compound; symmetry; case; theory; remark; result; experiment
ordered Ta0.5Nb0.5N; P-6m2; uniaxial strain ε = +3% along [11-20]; GGA-PBE; -; "density of states within about 0.2 eV of the Fermi level 0.075 states/eV per atom; energy relative to the unstrained cell 14.73 meV/atom; uniaxial stress, positive in tension 14.29 GPa"; -
VNbSi2; R-3m; -; revTPSS; -; "density of states within about 0.2 eV of the Fermi level 0.815 states/eV per atom; mean Fermi velocity 3.869 10⁵ m/s"; -
AlZr2C MAX phase; P63/mmc; ε_biax = -3% in the (0001) plane; GGA-PBEsol; -; "density of states within about 0.2 eV of the Fermi level 0.418 states/eV per atom; energy relative to the unstrained cell 30.40 meV/atom; mean in-plane stress, positive in tension -9.669 GPa"; -
CSi3; P3m1; under +5.4% shear between [0001] and [1-100]; GGA-PBEsol; -; "density of states within about 0.2 eV of the Fermi level 0.252 states/eV per atom; mean Fermi velocity 5.772 10⁵ m/s; energy relative to the unstrained cell 7.821 meV/atom; shear stress 3.168 GPa"; -
FeMn2CSn; P4/mmm; -; GGA-PBEsol; -; "density of states within about 0.2 eV of the Fermi level 0.959 states/eV per atom; spin polarisation near the Fermi level -18.49 %; largest spin moment on one atom 1.245 μB"; -
WN; P63mc; same cell size and shape as NbN; LDA (VWN); -; "density of states within about 0.2 eV of the Fermi level 0.807 states/eV per atom; mean Fermi velocity 3.635 10⁵ m/s"; -
L12 Pt3Fe; Pm-3m; -; SCAN; not the ground state; "density of states within about 0.2 eV of the Fermi level 0.796 states/eV per atom; mean Fermi velocity 4.186 10⁵ m/s; spin polarisation near the Fermi level -15.93 %; largest spin moment on one atom 3.570 μB"; ordered moment 3.3 μB (Cu3Au type, for Fe, atomically ordered, neutron diffraction)
HgGeN2; P3m1; -; GGA-PBE; doubtful; density of states within about 0.2 eV of the Fermi level 0.148 states/eV per atom; -
InAg2; P63/mmc; -; WC; -; density of states within about 0.2 eV of the Fermi level 0.231 states/eV per atom; -
CsCl-type CdSc; -; -; optB88-vdW; -; "density of states within about 0.2 eV of the Fermi level 1.101 states/eV per atom; mean Fermi velocity 3.155 10⁵ m/s; shear modulus (Hill average) 33.42 GPa; Young's modulus (Hill average) 86.82 GPa; elastic constant C11 91.74 GPa; elastic constant C12 62.18 GPa"; -
SnZn3Se4; P4/mmm; on the lattice of SnZn3S4; GGA-PBE; doubtful; density of states within about 0.2 eV of the Fermi level 0.218 states/eV per atom; -
Ag; Fm-3m; -; GGA-PBEsol; -; "density of states within about 0.2 eV of the Fermi level 0.263 states/eV per atom; mean Fermi velocity 14.19 10⁵ m/s; Drude plasma energy (mean over directions) 9.225 eV; resistivity times mean free path, ρλ (mean over directions) 8.323 10⁻¹⁶ Ω m²; energy relative to the P63/mmc structure -0.32 meV/atom"; plasma energy 8.9 eV (Drude fit to optical data)
Ni6FeMn; P4/mmm; ε_biax = +1.5% in the (100) plane; PW91; -; "density of states within about 0.2 eV of the Fermi level 0.724 states/eV per atom; spin polarisation near the Fermi level -41.60 %; largest spin moment on one atom 3.340 μB"; -
SnSeTe; -; two-dimensional (2D) nanosheet, same cell size and shape as ZrSeTe; r²SCAN; -; density of states within about 0.2 eV of the Fermi level 0.255 states/eV per atom; -
Tl4C3; R-3m; -; SCAN; -; density of states within about 0.2 eV of the Fermi level 0.161 states/eV per atom; -
AlCu2Ni; Cmmm; -; WC; -; "density of states within about 0.2 eV of the Fermi level 0.517 states/eV per atom; mean Fermi velocity 4.705 10⁵ m/s"; -
Mo5Nb2Ti; Cm; -2.4% biaxial (001) strain at constant perpendicular cell length; DFT-LDA; -; density of states within about 0.2 eV of the Fermi level 0.621 states/eV per atom; -
Sr2RuSnO6; C2/m; +3% shear strain between [010] and [001]; GGA-PBEsol; -; "density of states within about 0.2 eV of the Fermi level 0.491 states/eV per atom; spin polarisation near the Fermi level -99.41 %; largest spin moment on one atom 1.373 μB; energy relative to the unstrained cell 1.698 meV/atom; shear stress 1.421 GPa"; -
PtMoS4; P2/m; -; DFT-LDA; -; density of states within about 0.2 eV of the Fermi level 0.558 states/eV per atom; -
SnAlAg; I4mm; same cell size and shape as AgInSn; GGA-PBE; doubtful; "density of states within about 0.2 eV of the Fermi level 0.443 states/eV per atom; mean Fermi velocity 10.44 10⁵ m/s"; -
Fe4C2AsCl; P-6m2; -; LAK; -; "density of states within about 0.2 eV of the Fermi level 0.514 states/eV per atom; spin polarisation near the Fermi level -17.95 %; largest spin moment on one atom 2.691 μB"; -
MgVPBr; Pmm2; -; GGA-PBE; -; "density of states within about 0.2 eV of the Fermi level 0.616 states/eV per atom; mean Fermi velocity 2.297 10⁵ m/s; spin polarisation near the Fermi level 96.01 %; largest spin moment on one atom 3.209 μB"; -
HfTi3CN3; Amm2; ε_biax = +2.25% in the (100) plane; vdW-DF-C09; -; "density of states within about 0.2 eV of the Fermi level 0.361 states/eV per atom; energy relative to the unstrained cell 17.80 meV/atom; mean in-plane stress, positive in tension 12.08 GPa"; -
MnSe; -; two-dimensional (2D) nanosheet; DFT-LDA; not the ground state; "density of states within about 0.2 eV of the Fermi level 0.605 states/eV per atom; spin polarisation near the Fermi level 17.86 %; largest spin moment on one atom 1.362 μB"; -
CuNi3Co4; Pmmm; under an applied pressure of 6 GPa; AM05; -; "density of states within about 0.2 eV of the Fermi level 1.168 states/eV per atom; spin polarisation near the Fermi level -70.79 %; largest spin moment on one atom 1.581 μB"; -
RuCo2Si; Fm-3m; same cell size and shape as Co2FeSi; PBE+D2; -; "density of states within about 0.2 eV of the Fermi level 1.350 states/eV per atom; mean Fermi velocity 2.096 10⁵ m/s; spin polarisation near the Fermi level -56.27 %; largest spin moment on one atom 1.224 μB"; -
MgAlCH; P4/mmm; uniaxial strain ε = +0.75% along [110]; GGA-PBEsol; -; "density of states within about 0.2 eV of the Fermi level 0.112 states/eV per atom; energy relative to the unstrained cell 0.243 meV/atom; uniaxial stress, positive in tension 1.083 GPa"; -
AlAuLu2Se5; P3m1; under an applied pressure of 0.5 GPa; rev-vdW-DF2; -; density of states within about 0.2 eV of the Fermi level 0.161 states/eV per atom; -
ordered SnSe1.5Te0.5; P3m1; -; PBE+D3(BJ); -; density of states within about 0.2 eV of the Fermi level 0.512 states/eV per atom; -
HfNbC2; R-3m; on the lattice of TaNbC2; GGA-PBE; -; "density of states within about 0.2 eV of the Fermi level 0.300 states/eV per atom; mean Fermi velocity 6.608 10⁵ m/s"; -
Mo5W2; C2/m; -; r²SCAN; -; density of states within about 0.2 eV of the Fermi level 0.518 states/eV per atom; -
NiGa2Se4; I-42m; +0.5% biaxial strain in the (001) plane; GGA-PBE; -; "density of states within about 0.2 eV of the Fermi level 0.604 states/eV per atom; spin polarisation near the Fermi level -69.30 %; largest spin moment on one atom 1.084 μB; energy relative to the unstrained cell 0.197 meV/atom; mean in-plane stress, positive in tension 0.284 GPa"; -